[revPBE+D3(BJ)] Ge5SiN8 [I-4, #82]: bulk modulus B0 = 186 GPa
[vdW-DF2] cubic perovskite CaSnO3: modulus of rigidity (Hill average) = 76.04 GPa, Young's modulus E in the Hill approximation = 189.9 GPa, second-order elastic constant C11 = 254.9 GPa, second-order elastic constant C12 = 61.18 GPa, second-order elastic constant C44 = 64.63 GPa, isotropic Poisson ratio (VRH) = 0.248 [measured: CaSnO3 (Pnma): shear modulus = 89.3 GPa (powder, ultrasonic interferometry)]
[r²SCAN] Hf3ZrO8 [P-4m2, #115], Ta_Hf center (site 1 of 2), dopant: Ta, 8.33%: total spin moment ms of the cell = 0.998 Bohr magnetons, max. atomic spin moment ms = 0.719 Bohr magnetons
[r²SCAN] 4H-Ag (0001) surface, 7.3 Å thin film (remark: doubtful: it includes the strain energy of another functional's geometry): γ_surf = 0.89 J m⁻² [measured: Ag (Fm-3m): mean surface energy = 1.14 J/m²]
[MACE-MPA-0 (machine-learned potential)] YCo3Ni2 [Cmmm, #65] (remark: doubtful: the cell and its end members may not have kept one structure): ΔH_mix relative to YNi5 (P6/mmm) and YCo5 (P6/mmm) = 36.17 meV per atom
[PBEsol] fluorite-type CoSi2 [Fm-3m], (110) surface, 9.5 Å film: density of states N(E) averaged over approximately EF ± 0.2 eV = 0.553 states/eV per atom
[PET-OMat-S (machine-learned potential)] WRu [R-3m, #166]: mean atomic volume = 15.1 Å3/atom
[PBE] SrPdCdGa2 (100) surface [P4/nmm, #129], 6.6 Å thin film (remark: doubtful: it includes the strain energy of another functional's geometry): γ_surf = 0.80 J m⁻²
[HSE06] HfSSe, sheet (remark: doubtful): ionization potential (IP) = 6.09 eV
[PBEsol] HfZrMo4 [F-43m, #216], vanadium on the Zr site, 1 out of 4: unit-cell parameter a = 7.477 angstrom, average of the 16 shortest interatomic distances from the doping site = 3.110 angstrom, change in average atomic volume = -1.370 %
[PBEsol] Li7Sn2 [Cmmm], neutral Li-on-Sn antisite (next to 13 Li and 1 Sn), 36-atom cell: average outward displacement of the defect's nearest neighbors = 0.071 angstrom, largest displacement of a host atom = 0.135 angstrom
[HSE06@PBE] SrCaOsH6 [F-43m], Ru substituting for Os, 1 in 4: computed max. energy gap near EF = 3.686 eV, computed HOMO-LUMO gap = 3.686 eV
[PBEsol] In4AlN5 [C2/m, #12]: lowest zone-center optical phonon frequency (negative if imaginary) = 111.8 cm⁻¹
[PBE+D3(BJ)] 3R-MoSSe, sheet, 1 ML (remark: doubtful): ionization potential (IP) = 5.24 eV
[PBEsol] fcc Ti (110) surface, 10.0 Å thin film: density of states N(E) averaged over approximately EF ± 0.2 eV = 1.646 states/eV per atom
[PBEsol] Zn (001) surface [Fm-3m, #225], 3.8 Å thin film: average nearest-neighbor distance = 2.703 angstrom, height difference between the highest and lowest nuclei in the film = 1.951 angstrom, min. internuclear distance = 2.703 angstrom
[PBE] WSiC2 [P3m1]: second-order elastic constant C13 = 121.4 GPa, second-order elastic constant C33 = 472.1 GPa, second-order elastic constant C44 = 74.09 GPa
[PBE+D3(BJ)] 1T-HfS2 [P-3m1, #164], S_i[0] center, 27-atom supercell at -3% equibiaxial strain parallel to (0001), Hf-rich growth conditions: formation enthalpy = 4.59 eV
[PBE] CsI3 (001) surface [Pnma, #62], 10.5 Å thin film: average nearest-neighbor distance = 3.189 angstrom, height difference between the highest and lowest nuclei in the film = 10.28 angstrom, min. internuclear distance = 2.852 angstrom
[LDA] CsRbCl2 [P4/mmm, #123] (remark: doubtful: it includes the strain energy of another functional's geometry): ΔH_mix relative to CsCl (Fm-3m) and RbCl (Fm-3m) = 14.20 meV per atom
[PBE] NiAl2 (001) surface [Immm, #71], 4.0 Å thin film: density of states N(E) averaged over approximately EF ± 0.2 eV = 0.796 states/eV per atom
[r²SCAN] bcc Fe, Mo_Fe center, 1 out of 32 (remark: doubtful): density of states N(E) averaged over approximately EF ± 0.4 eV = 0.666 states/eV per atom, near-EF spin polarization = -30.09 %, total spin moment ms of the cell = 75.14 Bohr magnetons, max. atomic spin moment ms = 2.605 Bohr magnetons
[PBE] rock-salt ScN: mean atomic volume = 11.5 Å3/atom [measured: volume = 11.39 Å³/atom (diffraction)]
[AM05] Al2Cu (110) surface [Pmmm, #47], 8.7 Å thin film: computed VBM–CBM gap = 0.00 eV [measured: bulk Al2Cu (Al2Cu type, I4/mcm): band gap = 0 eV (a metal, no gap)]
[PW91] TiTaSi4 (100) surface [Pmma, #51], 7.1 Å thin film: electron work function = 4.31 eV
[PBEsol] Zr2NiZnGe2 [Immm], (010) surface, 7.7 Å film: average nearest-neighbor distance = 2.578 angstrom, height difference between the highest and lowest nuclei in the film = 6.021 angstrom, min. internuclear distance = 2.475 angstrom
[MACE-MPA-0 (machine-learned potential)] Cd2PCl (11-20) surface [R3m, #160], 4.3 Å thin film: γ_surf = 0.14 J m⁻²
[SevenNet-l3i5 (machine-learned potential)] Cd4SnSiO8 [F-43m, #216]: bulk modulus B0 = 132 GPa
[PBE] Zr4WC5 [R-3m, #166], Ti_Zr center (site 1 of 2), 1 out of 16: density of states N(E) averaged over approximately EF ± 0.4 eV = 0.240 states/eV per atom
[PET-OMAD-S (machine-learned potential)] Na2Ag4S3 [C2/m]: Debye temperature from elastic wave velocities = 190.6 K
[MACE-MPA-0+D3(BJ) (machine-learned potential)] Hf2ZrTiO8 [Pmmm, #47]: heat of formation = -3.54 eV per atom
[PBE] B20 PtAl, Cd_Al center, 1 out of 16 (remark: doubtful): density of states N(E) averaged over approximately EF ± 0.4 eV = 0.249 states/eV per atom